Computed values

crystal, symmetry, system, method, remark, result, measured
CsLiSe, P4/nmm, -, PBEsol+SOC, -, computed band gap 2.20 eV, -
γ′-Co4N, -, +1% axial strain in the [111] direction, rSCAN, -, density of states within about 0.2 eV of the Fermi level 0.921 states/eV per atom; spin polarisation near the Fermi level -78.31 %; largest spin moment on one atom 2.078 μB, "Co4N (Pm-3m): ordered moment = 1.75 μB (film, for Co, 17 K, polarised neutron reflectivity at 0.5 T)"
Rb2PdTe2, Immm, -, r2SCAN, -, volume 35.6 Å³/atom, -
PdCuGa2, Fm-3m, -, GAM, without LO-TO splitting, highest zone-center phonon frequency 197 cm-1, -
AuCaSb, F-43m, -, WC, -, density of states within about 0.4 eV of the Fermi level 0.105 states/eV per atom, -
CaRhN, P4/mmm, -, optB86b-vdW, -, computed band gap 0.00 eV, -
TiMoS4, R3m, -0.8% axial strain in the [1-100] direction, r2SCAN+D3(BJ), -, "density of states within about 0.2 eV of the Fermi level 0.272 states/eV per atom; energy relative to the unstrained cell 0.619 meV/atom; uniaxial stress, positive in tension -1.401 GPa", -
Sr2ZnS2F2, P-4m2, -, HSE06, -, volume 19.2 Å³/atom, -